Simulation summary

Li5SbO5 in C2/m
functional: r2SCAN
volume: 9.7 Å³/atom
experimental value: volume 9.64 Å³/atom (diffraction)

AcTe₂S in Cmcm, no. 63
functional: r2SCAN
volume: 31.2 Å³/atom